Sn2SiS2Se4 (P3m1) by r2SCAN+D3(BJ) (remark: without LO-TO splitting) => highest zone-center phonon frequency 454 cm⁻¹
Al4Ga3InCa2Ba2 (I4mm) by PET-OMat-S (machine-learned potential) (remark: without LO-TO splitting) => highest zone-center phonon frequency 252 cm⁻¹
rhombohedral Ca3SiO5 (R3m), -2.4% biaxial strain in the (10-10) plane by r2SCAN (remark: without LO-TO splitting) => highest zone-center phonon frequency 1004 cm⁻¹
Al2CoY (Cmcm), +1.5% axial strain along [100] at fixed cross-section by r2SCAN (remark: without LO-TO splitting) => highest zone-center phonon frequency 352 cm⁻¹
In2Al2YLa (P-3m1) by r2SCAN (remark: without LO-TO splitting) => highest zone-center phonon frequency 285 cm⁻¹
Au3Pt (C2/m), biaxially strained by -1.2% in the (001) plane by SevenNet-l3i5 (machine-learned potential) (remark: without LO-TO splitting) => highest zone-center phonon frequency 136 cm⁻¹
Bi3O4Cl (P4/mmm) by r2SCAN (remark: without LO-TO splitting) => highest zone-center phonon frequency 510 cm⁻¹
Al4SrS7 (C2/c), +2% axial strain along [010] at fixed cross-section by r2SCAN (remark: without LO-TO splitting) => highest zone-center phonon frequency 520 cm⁻¹
K2AgIrCl6 (P-3m1) by SOGGA11 (remark: without LO-TO splitting) => highest zone-center phonon frequency 310 cm⁻¹
Nb2Hf (P-6m2) by rev-vdW-DF2 (remark: without LO-TO splitting) => highest zone-center phonon frequency 190 cm⁻¹
SnSrC (P4/nmm) by HSE12s (remark: without LO-TO splitting) => highest zone-center phonon frequency 724 cm⁻¹
In2RuZr6 (P-62m) by r2SCAN (remark: without LO-TO splitting) => highest zone-center phonon frequency 200 cm⁻¹
NbIr3 (Pm-3m), +1% uniaxial strain along [111] by HSE06 (remark: without LO-TO splitting) => highest zone-center phonon frequency 185 cm⁻¹
AlCdCuS3 (Cm), biaxially strained by -1% in the (001) plane by MACE-MPA-0 (machine-learned potential) (remark: without LO-TO splitting) => highest zone-center phonon frequency 435 cm⁻¹
FeB-type TiSi by PET-OMAD-S (machine-learned potential) (remark: without LO-TO splitting) => highest zone-center phonon frequency 457 cm⁻¹
CrSi2 (I4/mmm) by HSE06 (remark: without LO-TO splitting) => highest zone-center phonon frequency 524 cm⁻¹ [experiment: CrSi2 (P6222): highest zone-centre phonon 456 cm⁻¹ (the highest Raman-active mode, at 295 K, by Raman spectroscopy, on a single crystal)]